Calculated properties

| Crystal | Space group | Method | Result | experiment |
|---|---|---|---|---|
| Ge2BiSb3Se8 | Pm, No. 6 | r2SCAN+rVV10 | crystal density 6.076 g/cm³; nearest-neighbor distance averaged over all atoms 2.740 angstrom; a-axis lattice constant 6.946 angstrom; cell parameter along the b axis 4.006 angstrom; unit-cell edge length c 13.47 angstrom; interaxial angle β in the conventional cell 99.95 degrees | - |
| Mn2Pt10AsP | I4/mmm | DFT (PBEsol) | crystal density 16.97 g/cm³; nearest-neighbor distance averaged over all atoms 2.540 angstrom; a-axis lattice constant 5.540 angstrom; unit-cell edge length c 13.82 angstrom; average distance between P and its 8 nearest neighbours 2.445 angstrom; average distance between As and its 8 nearest neighbours 2.489 angstrom | - |
| Cu2TaNb3Sb6 | Fmm2 | r2SCAN meta-GGA | crystal density 9.209 g/cm³; nearest-neighbor distance averaged over all atoms 2.791 angstrom; a-axis lattice constant 7.516 angstrom; cell parameter along the b axis 7.538 angstrom; unit-cell edge length c 16.77 angstrom; average distance between Nb and its 9 nearest neighbours 2.881 angstrom | - |
| Sc4Ni4GaSi3 | P2/m, No. 10 | r2SCAN meta-GGA | crystal density 5.531 g/cm³; nearest-neighbor distance averaged over all atoms 2.561 angstrom; a-axis lattice constant 5.013 angstrom; cell parameter along the b axis 4.989 angstrom; unit-cell edge length c 6.825 angstrom; interaxial angle β in the conventional cell 90.48 degrees | - |
| MnAgIn2Se2S2 | Fmm2 | DFT (PBEsol) | crystal density 5.061 g/cm³; nearest-neighbor distance averaged over all atoms 2.445 angstrom; a-axis lattice constant 8.298 angstrom; cell parameter along the b axis 8.544 angstrom; unit-cell edge length c 11.38 angstrom; average distance between Se and its 4 nearest neighbours 2.599 angstrom | - |
| NaPb4B3N6 | Im-3m, No. 229 | r2SCAN meta-GGA | crystal density 7.415 g/cm³; nearest-neighbor distance averaged over all atoms 1.817 angstrom; a-axis lattice constant 7.569 angstrom; average distance between Pb and its 6 nearest neighbours 2.732 angstrom | - |
| ZrTi6Sn2Si2 | R3m | r2SCAN meta-GGA | crystal density 5.739 g/cm³; nearest-neighbor distance averaged over all atoms 2.731 angstrom; a-axis lattice constant 5.570 angstrom; unit-cell edge length c 21.71 angstrom; average distance between Sn and its 10 nearest neighbours 2.890 angstrom; average distance between Si and its 10 nearest neighbours 2.866 angstrom | - |
| RbTlIn2ICl3 | Pm, No. 6 | DFT (PBEsol) | crystal density 4.452 g/cm³; nearest-neighbor distance averaged over all atoms 3.016 angstrom; a-axis lattice constant 8.063 angstrom; cell parameter along the b axis 4.541 angstrom; unit-cell edge length c 8.103 angstrom; interaxial angle β in the conventional cell 108.8 degrees | - |
| ordered MgS0.5Se0.5 | Pmn21, No. 31 | DFT (PBEsol) | crystal density 2.732 g/cm³; nearest-neighbor distance averaged over all atoms 2.476 angstrom; a-axis lattice constant 4.095 angstrom; cell parameter along the b axis 8.210 angstrom; unit-cell edge length c 5.773 angstrom; average distance between Mg and its 4 nearest neighbours 2.509 angstrom | - |
| Zn2BiSbN4 | Pmn21, No. 31 | HSE06 hybrid DFT | crystal density 7.375 g/cm³; nearest-neighbor distance averaged over all atoms 2.041 angstrom; a-axis lattice constant 7.384 angstrom; cell parameter along the b axis 5.735 angstrom; unit-cell edge length c 5.503 angstrom; average distance between Zn and its 4 nearest neighbours 2.089 angstrom | - |
| AlBi2Se4 | Pbam | DFT (PBEsol) | crystal density 7.176 g/cm³; nearest-neighbor distance averaged over all atoms 2.648 angstrom; a-axis lattice constant 7.417 angstrom; cell parameter along the b axis 12.60 angstrom; unit-cell edge length c 3.769 angstrom; average distance between Al and its 6 nearest neighbours 2.577 angstrom | - |
| CoNi3B4 | Cm, No. 8 | r2SCAN meta-GGA | crystal density 7.383 g/cm³; nearest-neighbor distance averaged over all atoms 1.929 angstrom; a-axis lattice constant 5.810 angstrom; cell parameter along the b axis 5.935 angstrom; unit-cell edge length c 3.910 angstrom; interaxial angle β in the conventional cell 111.8 degrees | - |
| Ba2SrSnO | P4/mmm | r2SCAN meta-GGA | crystal density 5.319 g/cm³; nearest-neighbor distance averaged over all atoms 2.895 angstrom; unit-cell edge length c 5.264 angstrom; average distance between Sr and its 2 nearest neighbours 2.632 angstrom | - |
| LiBa3SrBi3O12 | R-3m, No. 166 | HSE06 hybrid DFT | crystal density 7.313 g/cm³; nearest-neighbor distance averaged over all atoms 2.239 angstrom; a-axis lattice constant 11.91 angstrom; unit-cell edge length c 7.346 angstrom; average distance between Ba and its 12 nearest neighbours 2.995 angstrom; average distance between Sr and its 12 nearest neighbours 2.961 angstrom | - |
| In2Ga7BN10 | P1, No. 1 | r2SCAN meta-GGA | crystal density 6.277 g/cm³; nearest-neighbor distance averaged over all atoms 1.873 angstrom; a-axis lattice constant 5.506 angstrom; cell parameter along the b axis 6.371 angstrom; unit-cell edge length c 7.175 angstrom; average distance between Ga and its 4 nearest neighbours 1.959 angstrom | - |
| K2FeRuO6 | R3m, No. 160 | r2SCAN meta-GGA | crystal density 4.053 g/cm³; nearest-neighbor distance averaged over all atoms 2.067 angstrom; a-axis lattice constant 5.222 angstrom; unit-cell edge length c 17.24 angstrom; average distance between Ru and its 6 nearest neighbours 1.913 angstrom; average distance between Fe and its 6 nearest neighbours 1.878 angstrom | - |
| Mn10FeOs | P1, No. 1 | r2SCAN meta-GGA | crystal density 10.28 g/cm³; a-axis lattice constant 4.712 angstrom; cell parameter along the b axis 4.977 angstrom; unit-cell edge length c 6.371 angstrom; average distance between Fe and its 12 nearest neighbours 2.474 angstrom; average distance between Os and its 12 nearest neighbours 2.504 angstrom | - |
| VSnGe | P3212, No. 153 | r2SCAN meta-GGA | crystal density 7.810 g/cm³; nearest-neighbor distance averaged over all atoms 2.741 angstrom; a-axis lattice constant 5.043 angstrom; unit-cell edge length c 7.016 angstrom; average distance between Ge and its 10 nearest neighbours 2.846 angstrom; average distance between Sn and its 10 nearest neighbours 2.855 angstrom | - |
| Cu3VSe3S | R3m, No. 160 | r2SCAN meta-GGA | crystal density 5.011 g/cm³; nearest-neighbor distance averaged over all atoms 2.282 angstrom; a-axis lattice constant 7.751 angstrom; unit-cell edge length c 9.755 angstrom; average distance between Se and its 4 nearest neighbours 2.389 angstrom; average distance between S and its 4 nearest neighbours 2.253 angstrom | - |
| CdSnAt4 | P21/m, No. 11 | r2SCAN+rVV10 | crystal density 7.265 g/cm³; nearest-neighbor distance averaged over all atoms 3.131 angstrom; a-axis lattice constant 7.751 angstrom; cell parameter along the b axis 4.433 angstrom; unit-cell edge length c 14.47 angstrom; interaxial angle β in the conventional cell 100.1 degrees | - |
| antiperovskite Sr3SnO | - | r2SCAN meta-GGA | crystal density 4.823 g/cm³; nearest-neighbor distance averaged over all atoms 2.790 angstrom; a-axis lattice constant 5.154 angstrom; average distance between Sr and its 2 nearest neighbours 2.577 angstrom | density = 4.78 g/cm³ (perovskite type), a = 5.139 Å (cubic antiperovskite, single crystal, literature diffraction value) |
| Cs3Ag3As2 | R-3m, No. 166 | HSE06 hybrid DFT | crystal density 5.317 g/cm³; nearest-neighbor distance averaged over all atoms 3.016 angstrom; a-axis lattice constant 6.520 angstrom; unit-cell edge length c 22.20 angstrom; average distance between As and its 3 nearest neighbours 2.546 angstrom | - |
| SrPt4P6 | C2/c, No. 15 | r2SCAN meta-GGA | crystal density 9.156 g/cm³; nearest-neighbor distance averaged over all atoms 2.322 angstrom; a-axis lattice constant 8.306 angstrom; cell parameter along the b axis 8.010 angstrom; unit-cell edge length c 11.49 angstrom; interaxial angle β in the conventional cell 90.69 degrees | a = 8.252 Å (X-ray diffraction, on the paper's own axes) |
| ordered Rb0.5Na0.5PbSb0.25As0.75 | Cm, No. 8 | DFT (PBEsol) | crystal density 5.954 g/cm³; nearest-neighbor distance averaged over all atoms 2.943 angstrom; a-axis lattice constant 24.93 angstrom; cell parameter along the b axis 4.345 angstrom; unit-cell edge length c 7.510 angstrom; interaxial angle β in the conventional cell 107.3 degrees | - |